## SnPt$_{2}$S$_{3}$Se$_{3}$ [P3m1]
HSE06+D3 results
volume: 21.6 Å³/atom

## intermetallic Ti$_{7}$Bi [I4/mmm], (110) biaxial strain, ε = -1.5%
MACE-MPA-0 (machine-learned potential) results
volume: 17.6 Å³/atom

## In2Se3S2 [Cm]
r2SCAN+D3(BJ) results
volume: 25.4 Å³/atom

## intermetallic Ru$_{7}$Co [P$\bar{6}$m2]
r²SCAN results
volume: 13.3 Å³/atom

## Zn₂KBO₃F₂ [R32, no. 155]
SevenNet-l3i5 (machine-learned potential) results
volume: 17.2 Å³/atom

## vanadium aluminum oxide VAlO$_{3}$ [P6$_{3}$/mmc], spin-parallel state
r²SCAN results
volume: 9.7 Å³/atom

## calcium thallium iodide CaTl$_{2}$I$_{4}$ [C2/m]
GGA-PBEsol results
volume: 39.8 Å³/atom

## SrCF [C2/m], (001) biaxial strain, ε = -3%
HSE results
volume: 17.3 Å³/atom

## Na$_{2}$FeC$_{5}$N$_{6}$H$_{4}$O$_{3}$ [Pnnm]
r²SCAN results
volume: 13.4 Å³/atom
experimental value: volume = 13.47 Å³/atom (100 K, diffraction)

## intermetallic LuNiIn$_{2}$ [Cmcm], (001) biaxial strain, ε = -1.2%
GGA-PBEsol results
volume: 19.3 Å³/atom

## intermetallic Nb$_{3}$Mo$_{13}$ [Amm2], pressure: 5 GPa
PET-OMAD-S (machine-learned potential) results
volume: 15.4 Å³/atom

## copper indium germanide Cu$_{9}$In$_{2}$Ge [P4/mmm], (110) biaxial strain, ε = -1%
HISS+SOC results
volume: 13.5 Å³/atom